TiNF in F-43m / DFT-PBE / volume: 10.0 Å³/atom
NiCl2 in C2/m / DFT (LDA) (remark: not the ground state) / largest spin moment on one atom: 1.398 μB [measured: NiCl2 (R-3m): ordered moment 2.11 μB (for Ni)]
Hf2SnS5Se, 2D slab / SCAN / electron affinity: 5.55 eV
CaMgTa2N4 in I-4m2 / DFT-PBE / volume: 11.2 Å³/atom
FeIrP in Amm2, -3% biaxial (001) strain at constant perpendicular cell length / DFT-PBE / magnetic moment: 0.68 μB/atom
Ca2FeI6 in Fm-3m / DFT (LDA) / formation energy: -1.12 eV/atom
TaAsCl, 2D slab, uniaxial strain ε_xx = +3.2%, x ∥ shortest lattice vector / DFT-PBEsol (remark: doubtful: the cells may differ in a second way, such as a distortion that only some of them made, so their differences needn't come from the stated change) / density of states within about 0.2 eV of the Fermi level: 0.395 states/eV per atom / energy relative to the unstrained cell: -9.403 meV/atom / uniaxial stress, positive in tension: -1.306 N/m
Hf3Se2S4 in P-1 / PET-OMAD-S+D3(BJ) (machine-learned potential) (remark: without LO-TO splitting) / highest zone-center phonon: 318 cm-1
PbCdI4 in P3m1 / DFT (LDA) / formation energy: -0.95 eV/atom
Zr2WMoN4 in Cm / DFT (r2SCAN) / density of states within about 0.2 eV of the Fermi level: 0.288 states/eV per atom
InAlBi2 in Amm2 / PW91 / lowest optical phonon at the zone centre (negative if imaginary): 24.25 cm⁻¹
MgZn4O5 in R-3m / SevenNet-l3i5 (machine-learned potential) / formation energy: -1.58 eV/atom
zinc-blende AlAs in F-43m, +0.8% biaxial strain in the (110) plane / DFT (r2SCAN) (remark: doubtful) / electron effective mass: 0.32 m_e [measured: unstrained AlAs (F-43m): electron mass 0.71 m_e (low temperature)]
GeSc2Se2Te2 in R3m, +1% biaxial strain in the (0001) plane / rVV10 / strain normal to the (0001) plane: -0.726 %
CaPb2Sb2 in P-3m1 / DFT (LDA) (remark: doubtful) / density of states within about 0.2 eV of the Fermi level: 0.291 states/eV per atom
MgZnO2 in P-4m2, strained +3.6% in shear between [100] and [001] / rigid-ion Morse (force field) / energy relative to the unstrained cell: 3.014 meV/atom / shear stress: 2.256 GPa